Computed values

- Pb3SSe2 (space group P-3m1, no. 164): MACE-MPA-0 (machine-learned potential) (remark: without LO-TO splitting) highest Γ-point phonon frequency 225 cm^-1
- NbWS3Te (space group P3m1, no. 156), +0.8% equibiaxial strain in (0001): rev-vdW-DF2 electronic density of states near the Fermi level (within about 0.2 eV) 0.475 states/eV per atom
- 6H-ZnS, -4.5% axial strain in the [0001] direction: Stillinger-Weber (force field) V/N 19.6 Å³/atom [measured: unstrained ZnS (10-layer polytype, P63mc): volume 19.76 Å³/atom (diffraction)]
- InGaAl4N6 (space group Cm), -1.5% uniaxial strain along [100]: GGA-PBEsol lattice constant a 11.57 angstrom, cell parameter along the b axis 3.193 angstrom, c-axis length 7.598 angstrom, mass per unit volume 4.608 g cm⁻³, avg. NN distance r_NN 1.906 angstrom, minimum first-shell distance around Al 1.854 angstrom
- Fe2PCl, atomically thin sheet, uniaxial Δa/a_0 = -0.5%, with a the shortest lattice vector: GGA-PBEsol (remark: doubtful: the cells may differ in a second way, such as a distortion that only some of them made, so their differences needn't come from the stated change) electronic density of states near the Fermi level (within about 0.2 eV) 0.753 states/eV per atom, spin polarization around the Fermi energy -8.41 %, max. atomic spin moment m_s 2.120 μB, E(ε) − E(0) -1.140 meV/atom, uniaxial membrane stress (negative in compression) 0.935 N/m
- CuNi (space group P-6m2, no. 187), at 2.5 GPa: r²SCAN Fermi-surface average of v_F 3.725 10⁵ m/s
- ordered In0.5Ga0.25Al0.25As (space group Fmm2, no. 42): PBE0 calculated bandgap 1.56 eV
- Ba2LaAu3O7 (space group Pmmm): LAK electronic density of states near the Fermi level (within about 0.4 eV) 0.129 states/eV per atom
- NiPt (space group Pm-3m, no. 221): PET-OMat-S (machine-learned potential) V/N 13.3 Å³/atom
- calcite-type VBO3, -1% equibiaxial strain in (0001): GGA-PBE net spin moment 0.40 μB/atom [measured: unstrained VBO3 (R-3c): net moment 0.362 μB/atom (from static magnetisation)]
- KO3Br (space group R3m, no. 160), +2.4% axial strain in the [1-100] direction: GGA-PBE E(ε) − E(0) 0.710 meV/atom, σ (uniaxial, tension positive) 0.611 GPa
- ScIn2GaO6 (space group R3, no. 146): SevenNet-l3i5 (machine-learned potential) C44 62.01 GPa, Poisson's ratio (Hill) 0.325, polycrystalline longitudinal elastic wave velocity v_l 6.464 km s⁻¹, isotropic aggregate V_S 3.293 km s⁻¹, θ_D from elastic constants 478.4 K
- ScHf2Nb (space group Pmm2, no. 25), -0.75% equibiaxial strain in (001): MACE-MPA-0 (machine-learned potential) V/N 21.2 Å³/atom
- Ga5AlAs6 (space group Cm), -0.5% biaxial strain in the (001) plane: GGA-PBE calculated min. direct gap 0.379 eV
- Hf2NbC2N (space group P3m1, no. 156): PET-MAD-S 1.6 (machine-learned potential) (remark: without LO-TO splitting) highest Γ-point phonon frequency 647 cm^-1
- Pb4SiC3 (space group P3m1, no. 156), at 4 GPa: rev-vdW-DF2 V/N 19.7 Å³/atom
- corundum V2O3 (space group R-3c), +1.2% uniaxial strain along [0001]: MACE-MPA-0 (machine-learned potential) (remark: doubtful: it relaxed to a cell whose proportions differ from the given one's by over 8%) E(ε) − E(0) 0.798 meV/atom, σ (uniaxial, tension positive) 2.025 GPa
- PdPtSi2 (space group Pmn21), +3% biaxial strain in the (001) plane, other dimensions held: GGA-PBE electronic density of states near the Fermi level (within about 0.2 eV) 0.276 states/eV per atom, E(ε) − E(0) 27.35 meV/atom, average in-plane normal stress (+ tensile, − compressive) 8.970 GPa
- ordered Hg0.5Zn0.5O (space group R3m, no. 160): PET-OMAD-S (machine-learned potential) V/N 14.1 Å³/atom
- In4GaAl2P7 (space group R3m, no. 160), -1% axial strain in the [0001] direction: GGA-PBEsol calculated bandgap 0.84 eV
- Li8TiO6 (space group R-3): rigid-ion Morse (force field) V/N 8.5 Å³/atom
- Au5Bi (space group R32): r2SCAN+D3(BJ) (remark: doubtful: it includes the strain energy of another functional's geometry) formation enthalpy 0.08 eV per atom
- TiSTe (space group P-3m1, no. 164): optB88-vdW (remark: doubtful: the gap is so narrow that the bands may be crossed or inverted) calculated min. direct gap 0.460 eV
- Cu4BN2Cl (space group P4/mmm): GGA-PBEsol (remark: without LO-TO splitting) highest Γ-point phonon frequency 1337 cm^-1